{"formula": "La3MnFeS7", "sg": "P63", "xc": "r2SCAN meta-GGA", "ρ [g/cm3]": 4.55, "energy relative to the most stable decomposition products [meV atom⁻¹]": -12, "cohesive energy (E_coh) [eV per atom]": 5.25}
{"formula": "Y2SeS2", "sg": "Immm", "xc": "r2SCAN meta-GGA", "net spin moment [Bohr magnetons per atom]": 0.00}
{"formula": "AgIn2Te3I", "sg": "P1", "xc": "r2SCAN+rVV10", "ρ [g/cm3]": 5.67, "energy relative to the most stable decomposition products [meV atom⁻¹]": 39, "cohesive energy (E_coh) [eV per atom]": 2.86}
{"formula": "Sr2P2Se6", "sg": "P2_1/c, no. 14", "xc": "diffusion Monte Carlo on cohesion (with LDA's fixed nodes, against r2SCAN)", "change in cohesive energy on going from DFT to diffusion QMC [eV per atom]": -0.01}
{"formula": "ordered MoSe0.5S1.5", "sg": "P3m1, no. 156", "lab value": "MoSe0.5S1.5 (alloy, P63/mmc): optical gap 1.79 eV (1 layer, photoluminescence)", "xc": "HSE06 hybrid DFT", "calculated bandgap [eV]": 1.17}
{"formula": "TiPtSi", "sg": "Pnma, no. 62", "xc": "r2SCAN+DMFT at 600 K with a fixed double counting, paramagnetic", "gap in the paramagnetic DMFT spectral function [eV]": 0.0, "m*/m_DFT from DMFT": 1.20, "DMFT-calculated electronic heat capacity coefficient per f.u. [mJ/(mol K²)]": 1.1, "maximum instantaneous local moment along a single axis (DMFT) [μB]": 1.61, "largest long-time local moment (z component, paramagnetic DMFT) [μB]": 0.10}
{"formula": "ordered MgSiSb0.5P1.5", "sg": "C2, no. 5", "xc": "r2SCAN meta-GGA", "mean atomic volume [Å^3/atom]": 22.8}
{"formula": "B2 calcium telluride", "lab value": "CaTe (Fm-3m): volume 31.93 Å³/atom (diffraction)", "xc": "r2SCAN meta-GGA", "mean atomic volume [Å^3/atom]": 30.1}